Calculated properties

When GaIn<sub>2</sub>N<sub>2</sub>Sb [P3m1, trigonal] is calculated with PET-OMAD-S (machine-learned potential), the volume is 18.4 Å³/atom.
Experiment gives unstrained CuC2N2S2 (P-1) a volume of 17.25 Å³/atom (300 K, diffraction). When CuC<sub>2</sub>N<sub>2</sub>S<sub>2</sub> [P-1, triclinic] (+2% biaxial strain in the (010) plane) is calculated with vdW-DF-cx, the volume is 17.2 Å³/atom.